Simulation summary

Nb₃MoS₈ in R3m by HSE06+D3(BJ) => mean atomic volume 18 Å^3/atom
In2Ga3P3Te3 in Pmm2 by LDA => electronic density of states near the Fermi level (within about 0.4 eV) 0.120 states/eV per atom
V2MoO8 in Cmm2, -2% uniaxial strain along [001] by r²SCAN => mean atomic volume 13 Å^3/atom [experimental value: unstrained V2MoO8 (Cmm2): volume = 13.18 Å³/atom (diffraction)]
Sc₇Ti in P-6m2 by r²SCAN => crystal density 3.163 g cm⁻³, mean nearest-neighbour (NN) spacing 3.156 Å, a-axis lattice constant 6.573 Å, c-axis length 5.087 Å, mean bond length at the Ti site for 12-fold coordination 3.213 Å, mean bond length at the Sc site for 12-fold coordination 3.232 Å
Rb₃NaAuICl₂ in Pm, shear strain of +1.5% between the [100] and [010] directions by PBEsol => energy relative to the unstrained structure 0.148 meV atom⁻¹, shear stress component 0.088 GPa
Rh₃Sn in I4/mmm by HISS (remark: without LO-TO splitting) => top zone-centre optical mode 244 cm⁻¹
HfFe₄Au in F-43m by HSE06 => ΔHf -0.1 eV/atom
chalcopyrite AgAlTe₂, +0.8% (110) biaxial strain by r²SCAN+D3(BJ) => calculated Eg^dir 1.731 eV [experimental value: unstrained AgAlTe2 (chalcopyrite, I-42d): band gap = 2.27 eV (direct)]
Be₃ZnSe₄ in P-43m, external pressure of 10 GPa by DD-RSH-CAM => calculated VBM–CBM gap 3.8 eV
Cu2CdSnTe4 in I-42m by HISS => calculated VBM–CBM gap 1.1 eV
YAuO₂ in R-3m by PBEsol => calculated VBM–CBM gap 2.6 eV
LaPdCu2 in R3m by PBEsol (remark: without LO-TO splitting) => top zone-centre optical mode 227 cm⁻¹
Ba3ZnN2O in P4/mmm by HSE06 => calculated Eg^dir 1.315 eV
Be₂Cd₂ZnHgS₆ in Cm by vdW-DF-cx+U => hole effective mass mh* harmonically averaged over directions 0.412 m_e
Ge₅SSe₂Te₂ in Cm by LDA (remark: doubtful: it relaxed to a cell whose proportions differ from the given one's by over 8%) => calculated VBM–CBM gap 0.3 eV
ZrMoS₄ in Pm by r²SCAN+D3(BJ) => electronic density of states near the Fermi level (within about 0.4 eV) 0.546 states/eV per atom, frequency of the highest optical mode at Γ in the computed cell 390.6 cm⁻¹
YMoSn in P4/nmm by LDA (remark: doubtful: it includes the strain energy of another functional's geometry) => ΔHf -0.3 eV/atom
PtRh₂ in I4/mmm by PET-MAD-S 1.6 (machine-learned potential) => ΔHf -0.1 eV/atom
hexagonal perovskite BaNiO₃ by r²SCAN+rVV10 => calculated VBM–CBM gap 1.6 eV
Al₂S₂Se in Imm2 by r²SCAN => ΔHf -1.2 eV/atom
TiSSe in P6₃mc by r²SCAN+D3(BJ) => crystal density 4.244 g cm⁻³, mean nearest-neighbour (NN) spacing 2.455 Å, a-axis lattice constant 3.464 Å, c-axis length 11.96 Å, average Ti-site bond length (6 nearest neighbors) 2.481 Å
ScSnTe in P4/nmm, +1% (001) biaxial strain by HSE06 => mean atomic volume 25 Å^3/atom
Na₂MnGeS₄ in I-4 by HISS => mean atomic volume 24 Å^3/atom
Al₃BN₂P₂ in Cm by HSE06 => mean atomic volume 13 Å^3/atom
Al₄BNPAs₃ in Cm by PBEsol => ΔHf -0.2 eV/atom
Sc₃CoAl₄ in Im-3m by LDA => ΔHf -0.3 eV/atom
Hf₃VC₄ in I4/mmm by PET-OMat-S (machine-learned potential) => mean atomic volume 12 Å^3/atom
In₄Al₃As₂P₅ in R3m by CAM-B3LYP => mean atomic volume 24 Å^3/atom
Fe3Pt6MnNi2 in C2/m by r²SCAN (remark: not the ground state) => bulk modulus K 213 GPa
Rb2KNa3F6 in C2 by r²SCAN+D3(BJ) => mean electronic dielectric constant ε∞ 1.921, long-wavelength index of refraction (isotropic average) 1.386
Zr₂CO in Pmma by PBEsol => elastic-constant Debye temperature TD 623.7 K
IrPt3Si8 in Pm-3m by vdW-DF2 (remark: without LO-TO splitting) => top zone-centre optical mode 361 cm⁻¹